crystal	symmetry	functional	calculated band gap [eV]	lab value
Ca3HfZr2As6	C2/m	r²SCAN	0.0	-
Rb4KReO6	No. 12	HSE06	3.7	-
Y6Mg23Rh	No. 225	r²SCAN	0.0	-
Cs2Li2SnBr6	No. 12	HSE06	3.7	-
(H3O)2UF6	No. 12	HSE06	3.7	-
GeP	P-3m1	HSE06	0.4	GeP (C2/m): band gap 0.9 eV
Ba5Sr6	No. 71	r²SCAN	0.0	-
AsS	C2/m	HSE06	0.9	AsS (P21/c): band gap 2.4 eV (single crystal, photoconductivity threshold)